Within r2SCAN and HSE06, trigonal SrCuMgF$_{6}$ (strontium copper magnesium fluoride) (P$\bar{3}$1c) is found to have a frequency of the most intense IR-active phonon of 379 cm-1, an integrated intensity of the strongest infrared absorption band of 874 km/mol, a sum of IR intensities of 2024 km/mol and a highest LO frequency of the IR-active modes of 535 cm-1.

Electrons in Sr2Ca2Bi2S (I4/mmm) was studied in r2SCAN+SOC (remark: The undoped crystal's own electrons and holes change the coefficient by 10 μV/K or more up to 10¹⁸ per cm³ at 900 K, and the second set's often at heavier doping and lower temperature too. Those values hang on the gap, and on giving electrons and holes the same relaxation time. r2SCAN usually makes a gap too narrow), where its Seebeck coefficient at 600 K and a carrier concentration of 1e+18 cm⁻³ equals -461 uV/K, its Seebeck coefficient at 600 K and a carrier concentration of 1e+19 cm⁻³ equals -272 uV/K, its Seebeck coefficient at 600 K and a carrier concentration of 1e+20 cm⁻³ equals -132 uV/K and its Seebeck coefficient at 600 K and a carrier concentration of 1e+21 cm⁻³ equals -70 uV/K.

Within DFT (r2SCAN), orthorhombic NaCuZrS$_{3}$ (sodium copper zirconium sulfide) (Cmcm) is found to have a calculated electronic band gap of 0.8 eV. When it is measured, the band gap is 1.4 eV (powder, diffuse reflectance).

Within DFT (r2SCAN), LaNiP (P63/mmc) is found to have a (1/ρ)(dρ/dT) at room temperature of 0.37 % per K, a volume resistivity at 77 K of 10 μΩ cm, a ρ$_{wire}$ (8 nm, 300 K, best of three axes) of 71 μΩ cm, an electronic mean free path λ at room temperature weighted by contribution to the current of 4.6 nm, a τ$_{Drude}$ (300 K) of 13 fs and an electronic contribution to the thermal conductivity at room temperature (Wiedemann–Franz law) of 11 W/m·K.